Simulation summary

Q: What does rev-vdW-DF2 give for Nb$_{2}$Te (P4/nmm, no. 129)?
A: The calculated density is 8.08 g/cm^3, the formation energy with respect to competing phases is 8 meV per atom and the DOS(E$_{F}$) is 0.86 per eV per atom.

Task: estimate the r2SCAN result for FeMnB$_{3}$ (Cmcm, no. 63).
Answer: E$_{f}$ -0.19 eV/atom

Q: What does r2SCAN give for ZnY$_{2}$BaO$_{5}$ (Pnma, no. 62)?
A: The E$_{f}$ is -3.16 eV/atom.

Q: What does r2SCAN give for a (110) slab of Ti$_{5}$S$_{4}$ (I4/m, no. 87)?
A: The work function φ is 3.50 eV.

Q: What does the RPA on formation and cohesion (on r2SCAN's orbitals) give for Ba3MgTaNbO9 (P3m1)?
A: The RPA atomization energy per atom is 6.18 eV/atom and the formation energy E$_{f}$ at the RPA level is -3.26 eV/atom.

Task: estimate the HSE06 result for Ba2CeMnO5 (Pnma).
Answer: calculated band gap 2.82 eV

Q: What does HSE06 give for VO2(B) (C2/m)?
A: The calculated band gap is 1.22 eV.
In experiments on it, the band gap is 0.6 eV (give or take 0.1, in a phase that strain holds, at an unstated temperature, by infrared spectroscopy and ellipsometry, on a twinned crystal).

Q: What does r2SCANh give for chalcopyrite MgSiP$_{2}$?
A: The calculated minimum direct energy gap is 2.08 eV, the calculated density is 2.29 g/cm^3 and the formation energy with respect to competing phases is -78 meV per atom.
When MgSiP2 (I-42d) is measured, the band gap is 2.2 eV and the density is 2.3 g/cm³ (chalcopyrite, 298 K, X-ray).